According to HSE06, Cs2HfI6 in Fm-3m, No. 225 has a theoretical direct band gap of 3.14 eV and a bandgap calculated with spin–orbit coupling (SOC) of 2.89 eV.
At the HSE06 level, MgGa2SiN4 in I-42m, No. 121 shows a theoretical direct band gap of 4.37 eV.
According to HSE06, Na3VO3S in R3c, No. 161 has a theoretical direct band gap of 4.37 eV.
According to HSE06, chalcopyrite CdGeAs2 has a theoretical direct band gap of 0.52 eV and a bandgap calculated with spin–orbit coupling (SOC) of 0.46 eV. As measured, CdGeAs2 (I-42d) has a band gap of 0.55 eV (chalcopyrite) and a band gap of 0.53 eV.
At the HSE06 level, InTa7O19 in P-6c2, No. 188 shows a theoretical direct band gap of 3.69 eV, a bandgap calculated with spin–orbit coupling (SOC) of 3.61 eV, a D_calc of 8.47 g/cm3 and an E_compound − E_competing phases of 35 meV atom⁻¹.
According to HSE06, BaEr2Te4 in Pnma, No. 62 (remark: 4f levels left out) has a theoretical direct band gap of 1.34 eV and a bandgap calculated with spin–orbit coupling (SOC) of 1.11 eV.
According to HSE06, Na2AuAs in Cmcm, No. 63 has a theoretical direct band gap of 0.82 eV and a bandgap calculated with spin–orbit coupling (SOC) of 0.50 eV.
According to r2SCAN+U+rVV10, rhombohedral Sb2Te3 in R-3m has a theoretical direct band gap of 0.29 eV.
According to HSE06+D3, RbAg3Te2 in C2/m, No. 12 has a theoretical direct band gap of 1.09 eV, a bandgap calculated with spin–orbit coupling (SOC) of 0.93 eV, a D_calc of 6.91 g/cm3 and an E_compound − E_competing phases of -16 meV atom⁻¹.
According to HSE06, Zr3Pt3Sb4 in I-43d, No. 220 has a theoretical direct band gap of 1.39 eV and a bandgap calculated with spin–orbit coupling (SOC) of 1.03 eV.
According to HSE06, Bi3O2Se3 in I4/mmm, No. 139 has a theoretical direct band gap of 0.92 eV and a bandgap calculated with spin–orbit coupling (SOC) of 0.39 eV.
According to r2SCAN+rVV10, CdAlSbTe in Pmn2_1, No. 31 has a theoretical direct band gap of 1.54 eV.